Computed values

Crystal & Symmetry & Case & lab value & Functional & Result \\
\hline
Zr$_{3}$Nb$_{2}$Sn$_{2}$Si & Cmcm & - & - & DFT (r2SCAN) & magnetic moment per atom 0.00 μB/atom \\
LaCdBiO & P4/nmm & - & - & DFT (r2SCAN) & magnetic moment per atom 0.00 μB/atom \\
I-Cu$_{2}$WS$_{4}$ & - & - & optical gap 2.1 eV (roughly, at an unstated temperature, by diffuse reflectance, on a powder) & hybrid DFT (HSE06) & calculated bandgap energy 2.48 eV \\
CuGa$_{3}$Rh$_{2}$S$_{8}$ & C2/m & non-spin-polarized & - & r²SCAN+rVV10 & ΔE$_{f}$ -0.73 eV per atom \\
Y2C3Sb & C2/m & - & - & r²SCAN+rVV10 & ΔE$_{f}$ -0.42 eV per atom \\
thiospinel CuV$_{2}$S$_{4}$ & - & - & density 4.12 g/cm³ (spinel, X-ray density) & DFT (PBEsol) & ρ 4.33 g cm⁻³; decomposition energy (negative if stable) 89 meV per atom; total density of states (TDOS) at E$_{F}$ 0.63 per eV per atom \\
CoNi5 & P-62m & - & - & DFT (r2SCAN) & ΔE$_{f}$ 0.03 eV per atom \\
CrFe$_{3}$Al$_{8}$ & P4$_{2}$/mnm & - & - & DFT (r2SCAN) & atomic volume 13.1 Å3/atom \\
TaIr2 & I41/amd & - & - & DFT (r2SCAN) & ΔE$_{f}$ -0.72 eV per atom \\
Li$_{10}$MnO$_{6}$ & Pnma & - & - & r²SCAN+U & ΔE$_{f}$ -2.00 eV per atom \\
FeInO$_{3}$ & Pnma & - & - & DFT (r2SCAN) & calculated bandgap energy 1.48 eV \\
Fr2HgO2 & P42/mnm & - & - & DFT (r2SCAN) & ρ 6.20 g cm⁻³; decomposition energy (negative if stable) 71 meV per atom \\
Sr$_{2}$AlAsO$_{6}$ & Fm$\bar{3}$m & - & - & DFT (r2SCAN) & atomic volume 10.7 Å3/atom \\
KBaNbMoO$_{6}$ & I4$_{1}$22 & - & - & DFT (r2SCAN) & ρ 5.86 g cm⁻³; decomposition energy (negative if stable) 2 meV per atom; cohesive energy (E$_{coh}$) 5.92 eV per atom; total density of states (TDOS) at E$_{F}$ 0.11 per eV per atom \\
ZrFe$_{2}$Si$_{2}$ & I4/mmm & double counting: fixed, bands: r2scan, kelvin: 600 & - & r²SCAN+DMFT at 600 K with a fixed double counting & magnetic-ion PDOS normalized to the total DOS at the poorer DMFT gap edge (0 when the gap is absent or determined by a wide band) 0.00 % \\
NaYIrH$_{6}$ & F$\bar{4}$3m & - & - & DFT (r2SCAN) & magnetic moment per atom 0.00 μB/atom \\